Task: estimate the PBE result for AlHfC2 (R-3m) ((0001) plane strained biaxially by +2%).
Answer: density of states N(E) averaged over approximately EF ± 0.2 eV 0.518 states/eV per atom, average Fermi velocity 4.579 10⁵ m/s, strain energy per atom 10.95 meV atom⁻¹ and average of the two in-plane principal stresses (tension taken as positive) 7.732 GPa

Q: What does PBEsol give for Sn2FeRe5 (Amm2) (P = 15 GPa)?
A: The density of states N(E) averaged over approximately EF ± 0.2 eV is 0.893 states/eV per atom, the spin polarization near EF is -6.66 % and the largest local spin magnetic moment μ_spin is 1.679 μ_B.

Q: What does LDA give for ReNbS2Se2 (P3m1)?
A: The density of states N(E) averaged over approximately EF ± 0.2 eV is 0.807 states/eV per atom.

Task: estimate the PBEsol result for Sc2ZnPb (P4/mmm).
Answer: density of states N(E) averaged over approximately EF ± 0.2 eV 0.644 states/eV per atom and average Fermi velocity 3.152 10⁵ m/s

Q: What does PBE give for Pb3PSb (P3m1) (at 2 GPa)?
A: The density of states N(E) averaged over approximately EF ± 0.2 eV is 0.280 states/eV per atom.

Q: What does AM05 give for cubic RuBaO3?
A: The density of states N(E) averaged over approximately EF ± 0.2 eV is 0.775 states/eV per atom, the spin polarization near EF is 5.25 % and the largest local spin magnetic moment μ_spin is 0.695 μ_B.

Q: What does LAK give for NiMo3Ti2 (P3m1) (P = 10 GPa)?
A: The density of states N(E) averaged over approximately EF ± 0.2 eV is 1.083 states/eV per atom.

Q: What does r²SCAN+rVV10 give for rock salt TaC?
A: The density of states N(E) averaged over approximately EF ± 0.2 eV is 0.301 states/eV per atom, the average Fermi velocity is 10.03 10⁵ m/s, the direction-averaged ωp is 8.443 eV and the bulk resistivity × MFP, directional mean is 7.009 10⁻¹⁶ Ω m².
Experiment gives TaC (Fm-3m) a plasma energy of 7.9 eV (fit to optical phase data).

Task: estimate the r²SCAN result for TaCrAlC (P-3m1) (at 10 GPa).
Answer: density of states N(E) averaged over approximately EF ± 0.2 eV 0.350 states/eV per atom

Q: What does PBEsol give for CoRuMoNb (Pmmm) ((001) biaxial strain, ε∥ = +2.4%, ε⊥ = 0)?
A: The density of states N(E) averaged over approximately EF ± 0.2 eV is 1.202 states/eV per atom, the average Fermi velocity is 4.035 10⁵ m/s and the average of the two in-plane principal stresses (tension taken as positive) is 12.14 GPa.

Q: What does LDA give for a two-dimensional crystal of VOCl (-1.2% in-plane biaxial strain)?
A: The density of states N(E) averaged over approximately EF ± 0.2 eV is 0.941 states/eV per atom, the spin polarization near EF is 99.33 % and the largest local spin magnetic moment μ_spin is 1.450 μ_B.

Q: What does WC give for L10 PdPt (P4/mmm)?
A: The density of states N(E) averaged over approximately EF ± 0.2 eV is 1.801 states/eV per atom and the average Fermi velocity is 3.413 10⁵ m/s.

Task: estimate the optB88-vdW result for hexagonal NbB2 ((0001) plane strained biaxially by -1.2%).
Answer: density of states N(E) averaged over approximately EF ± 0.2 eV 0.372 states/eV per atom, average Fermi velocity 7.994 10⁵ m/s, strain energy per atom 4.074 meV atom⁻¹ and average of the two in-plane principal stresses (tension taken as positive) -5.279 GPa

Q: What does LDA give for Ni6PtMn (P4/mmm)?
A: The density of states N(E) averaged over approximately EF ± 0.2 eV is 1.742 states/eV per atom, the spin polarization near EF is -14.77 % and the largest local spin magnetic moment μ_spin is 2.736 μ_B.

Task: estimate the RPBE result for Cu3Rh (R-3m) (in the NiCu3 lattice).
Answer: density of states N(E) averaged over approximately EF ± 0.2 eV 0.634 states/eV per atom and average Fermi velocity 4.481 10⁵ m/s

Q: What does PBEsol give for WCrN2 (P4/mmm)?
A: The density of states N(E) averaged over approximately EF ± 0.2 eV is 0.642 states/eV per atom, the average Fermi velocity is 4.528 10⁵ m/s, the spin polarization near EF is 7.24 % and the largest local spin magnetic moment μ_spin is 2.278 μ_B.